Simulation summary

PBE gives Ge3Si (P-6m2) (remark: doubtful: the gap is so narrow that the bands may be crossed or inverted) a theoretical minimum direct band gap of 0.159 eV.
PBEsol0 predicts that tetragonal TiPbO3 (+0.75% strain applied along the [110] axis) has a theoretical minimum direct band gap of 4.564 eV.
GLLB-SC predicts that a two-dimensional crystal of AlGaO3 has a theoretical minimum direct band gap of 4.089 eV.
HSE06 predicts that Al4Ga3As7 (R3m, rhombohedral) (R3m-type order, 29% pairs of dissimilar atoms) has a theoretical minimum direct band gap of 1.645 eV.
GW (G0W0@PBE) predicts that beta-Mg2Si has a theoretical minimum direct band gap of 2.353 eV. As measured, Mg2Si (Fm-3m) has a smallest direct gap of 2.27 eV (antifluorite, E0 transition at k = 0, tentative assignment, electroreflectance).
GW (G0W0@PBE) predicts that orthorhombic GeS (Pnma) has a theoretical minimum direct band gap of 1.522 eV. As measured, it has a smallest direct gap of 1.7 eV (single crystal, 20 K, photoreflectance).
GLLB-SC predicts that BaAg2HfTe4 (Cmm2) (at 4 GPa) has a theoretical minimum direct band gap of 1.848 eV.
PBE+D3 gives Si3CO8 (C2, monoclinic) (-1.5% equibiaxial strain in (001)) a theoretical minimum direct band gap of 6.103 eV.